Task: estimate the PBEsol result for La4AgHgCu2Sb8 (space group I-42m) (remark: doubtful).
Answer: density of electronic states g(E) within roughly 0.4 eV on either side of the Fermi level 0.201 states/eV per atom

Task: estimate the r²SCAN result for the orthorhombic HgCd₄Te₅(1 0 0) surface (space group Imm2, #44) (6.9 Å thick layer).
Answer: calculated band gap 1.7 eV
In the lab, bulk HgCd4Te5 (alloy, F-43m) shows a band gap of 1.05 eV (300 K, optical transmission).

Task: estimate the PBE result for cubic Cu (space group Fm3̄m, #225).
Answer: density of electronic states g(E) within roughly 0.2 eV on either side of the Fermi level 0.293 states/eV per atom and mean Fermi speed 11.26 10⁵ m/s

Task: estimate the PBEsol result for a neutral Hf vacancy in HfTiGa4 (space group I-4m2) (24-atom cell).
Answer: average outward displacement of the defect's nearest neighbors -0.074 Å and largest atomic shift in the host crystal 0.158 Å